DFT-PBE gives the GaAl$_{3}$As$_{4}$ (010) surface (Cm) (9.9 Å thin film) an electron affinity of 3.89 eV.

DFT (LDA) gives a two-dimensional (2D) nanosheet of ε-GaSe (3 monolayers) a cleavage energy of 0.14 J/m².

DFT-PBEsol predicts that a neutral Ge-on-Si antisite defect (Ge$_{Si}$) (site 5 of 8) in GeSi$_{8}$C$_{3}$ (P3m1) (supercell of 36 atoms) has a density of states within about 0.4 eV of the Fermi level of 0.218 states/eV per atom.

DFT-PBE predicts that HfTiN$_{2}$ (P4/nmm) has a lattice constant a of 3.127 Å, a lattice constant c of 8.824 Å, a density of 9.790 g/cm³, a mean distance to the nearest neighbour of 2.119 Å and a shortest distance between two atoms of 2.058 Å.

r2SCAN+SOC predicts that Si-site Sb (Sb$_{Si}$) (6-fold site) in NbReSi (P31m) (substituted fraction x = 1/9) has a density of states within about 0.4 eV of the Fermi level of 0.461 states/eV per atom.

HSE06@PBE predicts that WMoO$_{6}$ (P4cc) has a theoretical widest gap near the Fermi level of 2.499 eV and a theoretical gap between filled and empty levels of 2.499 eV.

DFT-PBEsol predicts that the MgBC (11$\bar{2}$0) surface (P$\bar{6}$m2) (8.5 Å thin film) has a mean distance to the nearest neighbour of 1.863 Å, a distance between the film's outermost nuclei of 8.267 Å and a shortest distance between two atoms of 1.533 Å.

DFT-PBE predicts that the ZnBi$_{2}$O$_{6}$ (001) surface (P4$_{2}$/mnm) (14.9 Å thin film) has a surface energy of 1.41 J/m².

revPBE predicts that Ir$_{2}$NiSi$_{6}$ (C2/m) has a density of states within about 0.4 eV of the Fermi level of 0.263 states/eV per atom.

DFT (LDA) gives the CoCuGeSi (010) surface (Pmn2$_{1}$) (5.6 Å thin film) (remark: doubtful: it includes the strain energy of another functional's geometry) a surface energy of 1.87 J/m².

DFT (LDA) gives the TiTaCoAl$_{3}$ (010) surface (Amm2) (3.8 Å thin film) a density of states within about 0.2 eV of the Fermi level of 0.776 states/eV per atom and a largest spin moment on one atom of 0.001 μB.

Experimentally, Cu2SnS3 (Cc) has a formation enthalpy of -264 kJ/mol (from its formation enthalpy from sulphides). DFT-PBEsol predicts that Cu$_{2}$SnS$_{3}$ (Cc) has a formation energy of -0.37 eV per atom.